Computed values

With PBE0, we obtain for indium tungsten oxide (In6WO12) (R-3) a calculated minimum direct band gap of 4.453 eV.
Calculations on CsCl-type RuSi (Pm-3m) (+2.25% shear strain between [110] and [001]) with DFT (PBEsol) (remark: without LO-TO splitting) yield a top zone-centre optical mode of 267 cm-1.
Calculations on magnesium bismuth telluride (MgBi2Te4) (R-3m) (+2.4% shear strain between [0001] and [1-100]) with r²SCAN+D3(BJ) (remark: without LO-TO splitting) yield a top zone-centre optical mode of 219 cm-1.
Calculations on lead diselenide (I4/mcm) (-0.75% biaxial strain in the (001) plane) with DFT (PBEsol) (remark: without LO-TO splitting) yield a top zone-centre optical mode of 259 cm-1.
With HISS, we obtain for ScHfS (P4/nmm) a volume of 19.6 Å^3/atom.
With DFT (PBEsol), we obtain for In2GaP2Bi (Cm) (remark: without LO-TO splitting) a top zone-centre optical mode of 336 cm-1.
Calculations on ordered Mo0.75W0.25 (Pm-3n) with r2SCAN meta-GGA yield a volume of 16.0 Å^3/atom.
Calculations on SrGe2Te3 (P-3m1) (on the lattice of SrSn2Te3) with HSE06 hybrid DFT yield a calculated minimum direct band gap of 1.643 eV.
Calculations on Pb2SnSSe2 (P-3m1) with PET-MAD-S 1.6 (machine-learned potential) yield a lowest zone-center optical phonon frequency (negative if imaginary) of 40.54 cm-1.
In experiments on AgCNS (Pnnm), a = 7.043, b = 11.219, c = 4.083 Å (diffraction, on the paper's own axes). In experiments on unstrained AgCNS (C2/c), the density is 4 g/cm³. Calculations on orthorhombic AgCNS (Pnnm) (-3% biaxial strain in the (001) plane) with r2SCAN meta-GGA yield an a-axis lattice constant of 6.735 Å, a lattice constant b of 10.92 Å, a lattice constant c of 4.356 Å, a density of 3.442 g cm⁻³, a mean nearest-neighbour distance of 1.544 Å and a minimum first-shell distance around Ag of 2.196 Å.
Calculations on BaSrCa2O2S2 (P3m1) (on the lattice of BaSrCd2O2S2) with r2SCAN meta-GGA yield a calculated band gap of 3.94 eV.
Calculations on the W-Co-Ni compound WCo2Ni (P4/mmm) with DFT (PBEsol) yield a single-crystal elastic constant C13 of 231.7 GPa, a single-crystal elastic constant C33 of 436.0 GPa, a single-crystal elastic constant C44 of 187.2 GPa, a VRH Poisson's ratio of 0.284, a longitudinal sound speed in the polycrystalline material of 6.118 km/s and a transverse sound velocity v_t of the polycrystalline aggregate of 3.358 km/s.
Measurements on unstrained SiO2 (C2221) find a volume of 15.08 Å³/atom (diffraction). With r²SCAN+D3(BJ), we obtain for silica (C2221) (+4.5% uniaxial strain along [001]) (remark: doubtful: the cell's symmetry or starting geometry may have kept it from a lower structure) a volume of 15.1 Å^3/atom.
Calculations on the Mg-La-Zn compound Mg2LaZn3 (P6/mmm) with r2SCAN meta-GGA yield a 300 K lattice-scattering resistivity in the basal plane of 46.82 μΩ·cm, a phonon-limited resistivity along the c axis at room temperature of 27.94 μΩ·cm, an electron-phonon coupling strength λ of 0.617 and an average distance an electron travels between collisions at room temperature of 4.625 nm.
Calculations on LaNiP (I41md) with DFT (PBEsol) yield a bulk modulus B_0 of 119 GPa.
With optB88-vdW, we obtain for SrCaMn4Ge4 (Cmmm) a mean density of states in a window of roughly ±0.2 eV centred on E_F of 0.871 states/eV per atom, a spin polarization near the Fermi level of -6.89 % and a largest local magnetic moment (spin contribution) of 3.051 Bohr magnetons.
With HSE06 hybrid DFT, we obtain for Y6C3Se2S (C2/m) a formation energy referenced to the R-3m phases of Y2CS and Y2CSe of 5.065 meV/atom.
Calculations on Ca2La2CuAgP4 (Cm) with HSE06 hybrid DFT yield a calculated band gap of 0.78 eV.
With PET-OMAD-S (machine-learned potential), we obtain for InB5Sb6 (P3m1) a ΔE_f of 0.38 eV atom⁻¹.
With GAM, we obtain for scandium cobalt hydride (ScCoH6) (R-3m) a bulk modulus B_0 of 75 GPa.
Calculations on rubidium cesium calcium hydride (RbCsCaH4) (I4mm) with r²SCAN+D3(BJ) yield an effective mass of electrons of 0.76 m_0.
With SevenNet-0+D3(BJ) (machine-learned potential), we obtain for InAl2As2Bi (Pm) a Voigt–Reuss–Hill shear modulus of 16.93 GPa, a VRH-averaged elastic modulus E of 45.92 GPa, a VRH Poisson's ratio of 0.356, a longitudinal sound speed in the polycrystalline material of 3.731 km/s, a transverse sound velocity v_t of the polycrystalline aggregate of 1.764 km/s and an elastic Debye temperature θ_D of 197.4 K.
Calculations on gallium aluminum phosphide (GaAl2P3) (P3m1) (-0.8% uniaxial strain along [0001]) with HSE06 hybrid DFT yield a calculated band gap of 2.21 eV.
With DFT (PBEsol), we obtain for Ca3SeC3 (P-6m2) (-2.25% uniaxial strain along [0001], other dimensions held) a strain energy of 4.657 meV/atom and an axial stress under uniaxial loading (tensile positive) of -3.043 GPa.